Simulation summary

## Hg2AsI (R3m), -0.8% biaxial strain in the (0001) plane
PBE results
D(E) averaged from about 0.2 eV below to about 0.2 eV above EF: 0.087 states/eV per atom
strain energy: 1.092 meV per atom
avg. in-plane stress (+ = tension): -0.588 GPa

## SiO2 (Fd-3m)
rev-vdW-DF2 results
atomic volume: 17.3 Å3/atom
lab value: volume 15.04 Å³/atom (diffraction)

## PbMnI₄ (R3̄m, rhombohedral), +1% biaxial strain in the (0001) plane, other dimensions held
PET-OMat-S+D3(BJ) (machine-learned potential) results
strain energy: 1.068 meV per atom
avg. in-plane stress (+ = tension): 0.454 GPa

## Sn₃GeSi₂N₈ (Pm, monoclinic), +1.5% uniaxial strain along [010], other dimensions held
PBE results
remark: doubtful
mh* (harmonic average over directions): 1.719 mₑ

## Fe3Ni2 (P4/mmm)
PBE results
maximum local spin moment: 2.636 μ_B
lab value: Fe0.6Ni0.4 (alloy, Fm-3m): ordered moment 2.44 μB (polycrystal, for Fe, 298 K, disordered, neutron scattering)

## PTaC₂ (P3m1, trigonal)
PBE+D3(BJ) results
atomic volume: 13.0 Å3/atom

## Y2HfGeO7 (Cm), at 5 GPa
r²SCAN results
length of lattice vector a: 25.58 Å
lattice constant b: 3.581 Å
lattice constant c: 5.757 Å
ρ_calc: 6.836 g/cm³
average nearest-neighbor distance: 1.959 Å
shortest Ge–neighbor distance in the first coordination shell: 1.720 Å

## Sn3SiGe4 (P3m1), -1% biaxial strain in the (11-20) plane
PBE results
length of lattice vector a: 4.241 Å
lattice constant c: 14.04 Å
ρ_calc: 5.066 g/cm³
average nearest-neighbor distance: 2.562 Å
shortest Ge–neighbor distance in the first coordination shell: 2.452 Å
longest Ge–X distance (X = first-shell neighbor): 2.658 Å

## ZrO2 (P42/nmc)
HSE06@PBE results
calculated minimum direct band gap: 6.237 eV
lab value: ZrO2 (tetragonal, P42/nmc): smallest direct gap 5.87 eV (film, nanostructure, 5 nm layers in Al2O3 nanolaminate, Al2O3 absorption subtracted, optical transmission and reflection)

## KCaCO₃F (P6̄m2, hexagonal)
HSE06@PBE results
calculated minimum direct band gap: 6.190 eV

## Y2GeSiO7 (Cm), +1% uniaxial strain along [001]
WC results
mh* (harmonic average over directions): 3.118 mₑ

## InPS₄ (I4̄, tetragonal)
r²SCAN results
calculated minimum direct band gap: 2.925 eV
lab value: band gap 3.44 eV

## In₂GaAlN₄ (I4̄, tetragonal), -1.5% biaxial strain in the (001) plane
PBE0@PBE results
calculated minimum direct band gap: 2.732 eV

## IrCuAl₂ (P4/mmm, tetragonal), -3% biaxial strain in the (100) plane
PET-OMat-S (machine-learned potential) results
atomic volume: 13.5 Å3/atom

## Bi (P4/nmm, tetragonal)
PBEsol results
D(E) averaged from about 0.4 eV below to about 0.4 eV above EF: 0.570 states/eV per atom

## matlockite (PbFCl) (P4/nmm, tetragonal), at 2 GPa
revPBE results
remark: doubtful
mh* (harmonic average over directions): 0.913 mₑ

## Hf₃GeO₈ (P4̄m2, tetragonal)
PBEsol results
lowest Γ-point phonon frequency excluding acoustic modes (imaginary reported as negative): -142.8 cm-1

## MgSiP₂ (Pna2₁, orthorhombic)
HSE06@PBE results
calculated band gap: 2.54 eV
lab value: MgSiP2 (chalcopyrite, I-42d): band gap 2.34 eV (UV-vis-NIR transmittance)

## GeSc₂Se₂Te₂ (Imm2, orthorhombic)
r²SCAN results
calculated band gap: 0.32 eV

## Hf3SSe3Te2, sheet
PBEsol results
vacuum work function: 4.86 eV

## cubic perovskite BaTiO₃, +4.5% uniaxial strain along [001], other dimensions held
PBEsol results
calculated band gap: 1.60 eV
lab value: unstrained BaTiO3 (Pm-3m): band gap 3.41 eV (thermal gap from high-temperature equilibrium conductivity (above 600 C), conductivity minimum vs PO2)

## SrVSiO5 (C2/c)
r²SCAN results
maximum local spin moment: 1.020 μ_B

## Mg₂CaCl₆ (C2/m, monoclinic)
PET-OMAD-S+D3(BJ) (machine-learned potential) results
remark: without LO-TO splitting
highest Γ-point phonon frequency: 349 cm-1

## Rb₂ZrF₆ (P3̄m1, trigonal)
HSE03 results
calculated minimum direct band gap: 8.718 eV